DFT results

1. PdCuIn4 (I422): PET-OMat-S (machine-learned potential) enthalpy of formation -0.2 eV per atom
2. ordered In0.5Al1.5O3 (R-3): MACE-MPA-0 (machine-learned potential) Voigt–Reuss–Hill shear modulus 101.8 GPa, Hill-averaged Young's modulus 262.2 GPa, elastic tensor component C11 376.7 GPa, elastic tensor component C12 154.3 GPa, elastic tensor component C13 110.6 GPa, elastic tensor component C33 356.1 GPa
3. ordered Ta0.5Nb0.5P (Imm2): r²SCAN (remark: without LO-TO splitting) highest phonon wavenumber at q = 0 (without LO–TO splitting) 400 cm-1
4. InGa3Al2N6 (P3m1), +2.4% (0001) biaxial strain: GGA-PBEsol calculated VBM–CBM gap 0.9 eV
5. CdZn5S6 (P3m1), +3% (0001) biaxial strain: MACE-MPA-0 (machine-learned potential) volume 22 Å³/atom
6. Cd4SSeTe2 (Pm), at 0.5 GPa: GGA-PBEsol (remark: doubtful: the gap is so narrow that the bands may be crossed or inverted) calculated VBM–CBM gap 0.0 eV
7. NaNiO2 (P21/c): GGA-PBEsol minimum first-shell coordination distance d_min of Na 2.275 Å, d_max from Na to its first coordination shell 2.437 Å
8. Ba2Hf2P3F3 (P-6m2): PET-MAD-S 1.6 (machine-learned potential) K_0 19 GPa
9. ordered W0.5Mo0.5N (P-3m1): LAK (remark: doubtful: it includes the strain energy of another functional's geometry) enthalpy of formation -0.2 eV per atom
10. ZrTiSi2O8 (P1): MACE-MPA-0 (machine-learned potential) enthalpy of formation -3.1 eV per atom
11. strontium stannate (SrSnO3) (Imma), -4.5% (001) biaxial strain: revPBE+D3 volume 13 Å³/atom; vs experimental value: unstrained SrSnO3 (Pnma): volume 13.07 Å³/atom (diffraction)
12. HfPtSe4 (P2/m), +1.6% biaxial strain in the (100) plane: optB88-vdW calculated VBM–CBM gap 0.0 eV
13. germanium diselenide (GeSe2), 2D sheet: r2SCAN+rVV10 EA 5.7 eV
14. InBN2 (P-6m2): DFT-LDA mean density of states in a window of roughly ±0.2 eV centred on E_F 0.110 states/eV per atom
15. PbSrRu2O6 (Imm2): revPBE mean density of states in a window of roughly ±0.2 eV centred on E_F 0.487 states/eV per atom, spin polarisation near the Fermi level -37.32 %, maximum spin magnetic moment on a single atom 1.205 μB
16. CoPdCu (P3m1): r²SCAN mean density of states in a window of roughly ±0.2 eV centred on E_F 0.787 states/eV per atom, mean carrier speed at the Fermi energy 3.769 10⁵ m/s, spin polarisation near the Fermi level -59.10 %, maximum spin magnetic moment on a single atom 2.101 μB
17. hcp iridium: GGA-PBEsol volume 14 Å³/atom; vs experimental value: Ir (Fm-3m): volume 14.15 Å³/atom (diffraction)
18. ordered GaTe0.125Se0.875 (P3m1), under uniaxial strain of +1.5% in the [11-20] direction: PBE+D3(BJ) a-axis lattice constant 3.818 Å, c lattice constant 31.87 Å, mass density 5.065 g/cm³, avg. NN distance r_NN 2.473 Å, minimum first-shell coordination distance d_min of Te 2.611 Å, d_max from Te to its first coordination shell 2.617 Å
19. In3Ga4Sb2As5 (R3m): r²SCAN mass density 5.448 g/cm³, avg. NN distance r_NN 2.555 Å, a-axis lattice constant 4.236 Å, c lattice constant 73.06 Å, avg. NN distance at the Sb site (4 neighbors) 2.671 Å
20. Mg6LuSc (P-6m2): r2SCAN+rVV10 (remark: doubtful: it includes the strain energy of another functional's geometry) enthalpy of formation 0.0 eV per atom
21. In3GaSe2S2 (P3m1), -3% (0001) biaxial strain: PET-OMat-S+D3(BJ) (machine-learned potential) (remark: without LO-TO splitting) highest phonon wavenumber at q = 0 (without LO–TO splitting) 312 cm-1
22. SnBiSbTe4, sheet: r²SCAN (remark: doubtful) EA 4.3 eV
23. TiTaRuCu (F-43m), at 4 GPa: GGA-PBE lowest zone-center optical phonon frequency (negative if imaginary) 126.5 cm-1
24. ZrTi2VSi4 (Pmm2), at 16 GPa: GGA-PBE volume 14 Å³/atom